DFT results

Within DFT-PBEsol, LaLuO$_{3}$ in #11 ((001) biaxial strain, ε = +2%) is found to have a cell parameter a of 5.865 Å, a cell parameter along the b axis of 3.784 Å, a c of 6.401 Å, a density ρ of 8.462 g/cm3, an average distance from each atom to its closest neighbor of 2.215 Å and a shortest bond length from O to its first coordination sphere of 2.158 Å.

When Mn2V2O7 (C2/m) is measured, a = 6.71, b = 8.726, c = 4.97 Å (on the paper's own axes). beta-Mn2V2O7 in C2/m was studied in PBE+U, where its cell parameter a equals 6.541 Å, its cell parameter along the b axis equals 8.980 Å, its c equals 5.100 Å and its ∠(a, c) of the conventional cell equals 102.1 °.

Zr3TiN4 in Pmmm (+0.8% biaxial strain in the (010) plane) was studied in DFT-PBE, where its cell parameter a equals 3.223 Å, its cell parameter along the b axis equals 4.512 Å, its c equals 6.445 Å, its density ρ equals 6.689 g/cm3, its average distance from each atom to its closest neighbor equals 2.248 Å and its shortest bond length from Zr to its first coordination sphere equals 2.253 Å.

In experiments on HfSe2 (P-3m1), a = 3.748 Å (CdI2 type) and the density is 7.46 g/cm³. CdI2-type HfSe$_{2}$ was studied in PBE+D3(BJ), where its cell parameter a equals 3.715 Å, its c equals 6.067 Å, its density ρ equals 7.704 g/cm3, its average distance from each atom to its closest neighbor equals 2.669 Å, its shortest bond length from Hf to its first coordination sphere equals 2.669 Å and its distance from Hf to its farthest first-shell neighbor equals 2.669 Å.